{"formula": "FeOF", "sg": "Pmc21", "xc": "hybrid DFT (HSE06)", "computed band gap [eV]": 3.76}
{"formula": "Bi2Cu2O2SeS", "sg": "P4mm", "xc": "hybrid DFT (HSE06)", "computed band gap [eV]": 1.26, "measured": "BiCuOS0.5Se0.5 (alloy, P4/nmm): band gap = 0.89 eV (infrared diffuse reflectance)"}